DFT results

Cr6SnP (space group Pm-3); r2SCAN meta-GGA (remark: doubtful); bulk modulus: 198 GPa
Li2BaCrO4 (space group I-42m); LC-ωPBE; bulk modulus: 85 GPa
Ir3Al (space group I4/mcm), +2% biaxial strain in the (001) plane; PET-MAD-S 1.6 (machine-learned potential); volume: 14.3 Å³/atom
ordered Ti1.5Hf1.5C2 (space group P3m1); r2SCAN meta-GGA; density of states within about 0.2 eV of the Fermi level: 0.360 states/eV per atom
K3NaAg2SbBi (space group Imm2); MS-B86bl (remark: doubtful: it includes the strain energy of another functional's geometry); energy relative to the Pm order with 48% unlike pairs: 0.186 meV/atom
Sn2ZrSSe5 (space group P3m1); mTASK; electron effective mass: 0.46 m_e
InGa5P2As4 (space group Pm), -1.2% biaxial strain in the (001) plane; DSH; calculated band gap: 1.57 eV
HfZr3Sb2As2 (space group P3m1); r2SCAN meta-GGA; formation energy: -1.09 eV/atom
Ag8Sn3 (space group C2/m); DFT (PBEsol); density of states within about 0.4 eV of the Fermi level: 0.306 states/eV per atom; shear modulus (Hill average): 21.75 GPa; Young's modulus (Hill average): 60.68 GPa; Poisson's ratio (Hill average): 0.395; longitudinal speed of sound in a polycrystal: 3.548 km/s; transverse speed of sound in a polycrystal: 1.477 km/s
UIrGa5 (space group P4/mmm); SevenNet-0 (machine-learned potential) (remark: without LO-TO splitting); highest zone-center phonon: 216 cm-1
HfNb4 (space group C2/m); PET-OMAD-S (machine-learned potential) (remark: without LO-TO splitting); highest zone-center phonon: 166 cm-1
C7H6As2 (space group P2_1); HSE06+D3; calculated band gap: 2.55 eV
Pt3Cu5 (space group I-4m2); r2SCAN meta-GGA; density of states within about 0.2 eV of the Fermi level: 0.499 states/eV per atom
Sc2Mn2CSi2 (space group C2/m), spins ferromagnetic; rMS-RPBEl (remark: doubtful: it includes the strain energy of another functional's geometry); formation energy: -0.58 eV/atom
In3Ga2P3Sb2 (space group Imm2); SevenNet-0 (machine-learned potential) (remark: without LO-TO splitting); highest zone-center phonon: 300 cm-1
delta-AuSn (space group P63/mmc), +2% biaxial strain in the (0001) plane; HSE06 hybrid DFT; calculated band gap: 0.00 eV [measured: unstrained AuSn (B8_1, P63/mmc): band gap = 0 eV (a metal, no gap)]
B2 TiRu (space group Pm-3m), -1.5% uniaxial strain along [111], other dimensions held; WC; calculated band gap: 0.00 eV [measured: unstrained TiRu (B2, Pm-3m): band gap = 0 eV (a metal, no gap)]
Ga3As2Se (space group P-3m1); SevenNet-l3i5 (machine-learned potential) (remark: without LO-TO splitting); highest zone-center phonon: 139 cm-1
Pb2VO4 (space group I4/mmm); r2SCAN meta-GGA; volume: 13.6 Å³/atom
MoCo2CuAl4 (space group R-3m); r²SCAN-L; formation energy: -0.26 eV/atom
Na2CrO4 (space group R-3), -0.5% biaxial strain in the (0001) plane; PET-OMat-S (machine-learned potential); energy relative to the unstrained cell: 0.086 meV/atom; mean in-plane stress, positive in tension: -0.177 GPa
orthorhombic IrSi; r2SCAN meta-GGA; volume: 14.2 Å³/atom [measured: volume = 13.99 Å³/atom (diffraction)]
Sb2S3 (space group R-3c), at 1 GPa; TM; calculated band gap: 1.06 eV [measured: Sb2S3 (Pnma) at ambient pressure: band gap = 1.7 eV (0 K)]
MgSnZn2O4 (space group Pmm2); DFT (PBEsol); volume: 13.8 Å³/atom